Calculated properties

Measurements on MoN (P63mc) find a volume of 10.01 Å³/atom (diffraction). MoN [P63/mmc] was studied in vdW-DF2, where its V/N equals 10.9 A^3/atom. ScAgBr4 [P2/m, #10] (uniaxial strain ε = -1.6% along [001]) was studied in PET-MAD-S 1.6+D3(BJ) (machine-learned potential), where its V/N equals 28.1 A^3/atom. Within r2SCAN, Pb3Ti2SnO9 [Cm, #8] is found to have a V/N of 13.0 A^3/atom. Within PET-OMat-S (machine-learned potential), In3Ga2Al2P7 [R3m] (+1.2% biaxial strain in the (10-10) plane) is found to have a V/N of 23.6 A^3/atom. CoPtNi2Al4 [I4/mmm] (-1.5% biaxial strain in the (001) plane) was studied in SevenNet-l3i5 (machine-learned potential), where its V/N equals 12.7 A^3/atom. Within PBE, Sc2LuAlO6 [R3, #146] is found to have a V/N of 11.5 A^3/atom. ordered HgSe0.8Te0.2 [I-4m2, #119] (uniaxial strain ε = -1% along [001]) was studied in Stillinger-Weber (force field), where its V/N equals 29.1 A^3/atom. Within Stillinger-Weber (force field), ordered Cd0.5Zn0.5S [P-4m2, #115] (P = 4.5 GPa) is found to have a V/N of 21.0 A^3/atom. Experiment gives unstrained InN (P63mc) a volume of 15.39 Å³/atom (diffraction). B1 InN (+1.5% equibiaxial strain in (001)) was studied in RPBE, where its V/N equals 13.5 A^3/atom. SnSiO4 [Pmn21] was studied in PBEsol, where its V/N equals 10.0 A^3/atom. Within PET-OMat-S (machine-learned potential), Fe4Co3Ni [P4/mmm, #123] (P4/mmm atomic arrangement with 33% mixed pairs) is found to have a V/N of 11.5 A^3/atom. In experiments on unstrained AlN (P63mc), the volume is 10.43 Å³/atom (diffraction). zinc-blende AlN (uniaxial strain ε = -2% along [001]) was studied in MEAM (force field), where its V/N equals 10.4 A^3/atom.